Simulation summary

Task: estimate the MACE-MPA-0 (machine-learned potential) result for Ba₃ZrPb₂O₉ (P4/mmm).
Answer: shear modulus (Hill average) 61.49 GPa, Young's modulus (Hill average) 156.1 GPa, Poisson's ratio (Hill average) 0.270, longitudinal speed of sound in a polycrystal 5.169 km/s, transverse speed of sound in a polycrystal 2.903 km/s and elastic Debye temperature 380.8 K

Task: estimate the HSE result for ordered Sn₀.₂₅Si₀.₇₅ (R3m).
Answer: computed band gap 0.67 eV

Q: What does HSE give for YSc₂In₃N₆ (C2/m)?
A: The computed band gap is 1.25 eV.

Q: What does optB88-vdW give for Pd₈In₂Se (P4/mmm) (under +4.5% shear between [100] and [001])?
A: The computed band gap is 0.00 eV.

Q: What does HSEsol give for LaZnSbO (P4/nmm)?
A: The computed smallest direct gap is 0.614 eV.

Q: What does GGA-PBE give for Co₅PdGe₂Si (Amm2)?
A: The magnetic moment is 0.46 μB/atom.

Task: estimate the r²SCAN result for Mo₆GaAs (Pm3̄).
Answer: density of states within about 0.2 eV of the Fermi level 0.455 states/eV per atom

Q: What does GLLB-SC give for CdZn3O4 (Cm) (-1% uniaxial strain along [100])?
A: The hole mass (harmonic mean over directions) is 0.612 m_e.

Q: What does rev-vdW-DF2 give for HfSSe (P2/m) (+1.5% biaxial strain parallel to (100)) (remark: without LO-TO splitting)?
A: The highest zone-center phonon is 302 cm-1.

Task: estimate the PET-MAD-S 1.6 (machine-learned potential) result for B20 ruthenium monosilicide.
Answer: longitudinal speed of sound in a polycrystal 5.589 km/s, transverse speed of sound in a polycrystal 2.924 km/s and elastic Debye temperature 412.9 K

In experiments on Cu (Fm-3m), the bulk modulus is 140 GPa (cold-drawn).
Q: What does rVV10 give for Cu (Fm-3m)?
A: The bulk modulus is 137 GPa.

Task: estimate the r²SCAN result for Cr₂Tl (I4/mmm) (under uniaxial strain of +1.5% in the [001] direction).
Answer: density of states within about 0.2 eV of the Fermi level 0.779 states/eV per atom and mean Fermi velocity 3.540 10⁵ m/s

Experimentally, unstrained CdS (sphalerite, F-43m) has a band gap of 2.4 eV.
Task: estimate the HSE06@PBE result for zinc-blende CdS (F-43m) (+2% uniaxial strain along [001], other dimensions held).
Answer: computed smallest direct gap 1.954 eV

In the lab, TiO2 (P42/mnm) shows a smallest direct gap of 3.2 eV (rutile).
Q: What does DFT-LDA give for rutile titanium(IV) oxide (P4₂/mnm)?
A: The computed smallest direct gap is 1.809 eV.

Task: estimate the PBE+D3(BJ) result for Cd₂SbCl (R3m).
Answer: formation energy -0.26 eV/atom

Task: estimate the DFT-LDA result for graphite (C) (P63/mmc) (+1% biaxial strain in the (0001) plane) (remark: doubtful).
Answer: lowest optical phonon at the zone centre (negative if imaginary) -62.93 cm⁻¹

Task: estimate the WC result for Co₃Ag (P6̄m2) (keeping the Co₃Pd lattice).
Answer: density of states within about 0.2 eV of the Fermi level 0.912 states/eV per atom, mean Fermi velocity 2.956 10⁵ m/s, spin polarisation near the Fermi level -63.07 % and largest spin moment on one atom 1.566 μB

Experiment gives In0.5Ga0.5N (alloy, wurtzite, P63mc) a band gap of 1.75 eV (film, 295 K, optical absorption).
Q: What does HSE06@PBE give for ordered In₀.₅Ga₀.₅N (P3m1) (+2.4% biaxial strain parallel to (0001))?
A: The computed smallest direct gap is 1.227 eV.

Task: estimate the PET-MAD-S 1.6 (machine-learned potential) result for ordered Cd₀.₅Hg₀.₅S (P3m1) (under biaxial strain of +2.4% in the (101̄0) plane, other dimensions fixed) (remark: without LO-TO splitting).
Answer: highest zone-center phonon 269 cm-1

Task: estimate the PET-OMat-S (machine-learned potential) result for InGa₃P₃Sb (Pmm2) (under uniaxial strain of +1.2% in the [100] direction).
Answer: energy relative to the unstrained cell 0.684 meV/atom and uniaxial stress, positive in tension 0.781 GPa

Q: What does GGA-PBE give for Tl2ZnZrS4 (C2/m) (+1% biaxial strain in the (001) plane)?
A: The longest distance from Tl to its first shell of neighbours is 3.750 Å and the strain normal to the (001) plane is -1.069 %.

Task: estimate the PET-OMAD-S+D3(BJ) (machine-learned potential) result for Hg₃S₂Se (C2) (-1% biaxial strain parallel to (001)).
Answer: volume 22.0 Å³/atom

Experimentally, GaP (F-43m) has a smallest direct gap of 2.78 eV (E0 end point of the alloy series).
Task: estimate the r²SCAN result for gallium monophosphide (GaP).
Answer: computed smallest direct gap 2.501 eV

Measurements on Al0.75Ga0.25N (alloy, wurtzite, P63mc) find a band gap of 5.25 eV (film, 300 K, deep-UV photoluminescence).
Task: estimate the DFT-LDA result for GaAl3N4 (Cm) (-1.5% biaxial strain in the (001) plane).
Answer: computed band gap 3.89 eV

Task: estimate the revPBE+D3(BJ) result for AgAlSSe (R3m).
Answer: volume 22.7 Å³/atom

Q: What does optB88-vdW give for ReNi2Zn (Pmmm)?
A: The density of states within about 0.2 eV of the Fermi level is 0.791 states/eV per atom, the mean Fermi velocity is 2.638 10⁵ m/s, the shear modulus (Hill average) is 71.73 GPa, the Young's modulus (Hill average) is 193.2 GPa, the Poisson's ratio (Hill average) is 0.346 and the longitudinal speed of sound in a polycrystal is 4.979 km/s.

Task: estimate the GGA-PBE result for w-BN (P63mc) (-0.75% biaxial strain in the (0001) plane).
Answer: hole mass (harmonic mean over directions) 0.692 m_e, energy relative to the unstrained cell 2.303 meV/atom and mean in-plane stress, positive in tension -8.123 GPa

Q: What does MACE-MPA-0 (machine-learned potential) give for samarium orthoarsenate (SmAsO₄) (I4₁/a) (under uniaxial strain of -2.4% in the [100] direction)?
A: The volume is 12.7 Å³/atom.

Q: What does GGA-PBEsol give for BST 50/50 (BaSrTi₂O₆) (P4/mmm) (remark: doubtful)?
A: The lowest optical phonon at the zone centre (negative if imaginary) is -125.1 cm⁻¹.

Task: estimate the GGA-PBEsol result for Mn₂PtPd (Pmmm).
Answer: volume 13.9 Å³/atom

Experimentally, unstrained AlSb (cubic, F-43m) has a density of 4.26 g/cm³ (298 K).
Q: What does DFT-LDA give for aluminium antimonide (AlSb) (-1.5% biaxial strain parallel to (001))?
A: The density is 4.356 g/cm³, the mean distance to the nearest neighbour is 2.641 Å, the shortest distance from Sb to its first shell of neighbours is 2.641 Å, the longest distance from Sb to its first shell of neighbours is 2.641 Å and the strain normal to the (001) plane is 1.504 %.

Q: What does GGA-PBEsol give for RuCo₃GeSi₃ (R3) (+0.75% biaxial strain parallel to (0001))?
A: The strain normal to the (0001) plane is -0.616 %.